Calculated properties

NiWO4 [P2/c], -3.6% uniaxial strain along [001]; HSE06; largest single-site spin moment (m_max): 1.725 μ_B [experimental value: unstrained NiWO4 (P2/c): ordered moment 2.25 μB (single crystal, for Ni, single-crystal neutron diffraction)]
Ta₂MoS₈ [Cmmm]; PBE; DOS within ~0.4 eV of EF: 0.532 states/eV per atom
Ni3Cu3InBi [Pm], +1% biaxial strain in the (001) plane; PBEsol; mean atomic volume: 13.8 Å³ per atom
Hf₂Nb₂Si₃Ge [Pm]; PBEsol; ΔHf: -0.69 eV per atom
Ag₃Al₄ [Amm2]; PBE; DOS within ~0.2 eV of EF: 0.315 states/eV per atom
CsNiI₃ [P6₃/mmc]; PBE; CBM effective mass: 1.70 m_e
HfZrN2 [P4/mmm]; PET-MAD-S 1.6 (machine-learned potential); bulk modulus: 218 GPa
tantalum(IV) carbide (TaC) [P6₃/mmc]; r2SCAN (remark: without LO-TO splitting); ω_max(Γ): 705 cm-1
TaWSe4 [P-3m1], +1% biaxial strain in the (0001) plane; rev-vdW-DF2; DOS within ~0.4 eV of EF: 0.370 states/eV per atom
rhombohedral Sb [R-3m], at 2 GPa; PBEsol (remark: doubtful); DOS within ~0.2 eV of EF: 0.083 states/eV per atom
La2PtAgGe2 [P-6m2]; PET-OMAD-S (machine-learned potential) (remark: without LO-TO splitting); ω_max(Γ): 198 cm-1
Sr₃Hf₂SnO₉ [P4/mmm]; HSE06@PBE; calculated minimum direct band gap: 5.052 eV
YLaSi₂O₇ [C2], on the lattice of YLuSi2O7; r2SCAN; CBM effective mass: 0.61 m_e
Hf₆ZrC₇ [R3̄m]; PBE; mean atomic volume: 12.6 Å³ per atom
NbPtNi [Imm2]; MACE-MPA-0 (machine-learned potential); bulk modulus: 218 GPa
InGa₂Sb₃ [I4̄m2]; PET-OMat-S (machine-learned potential) (remark: without LO-TO splitting); ω_max(Γ): 200 cm-1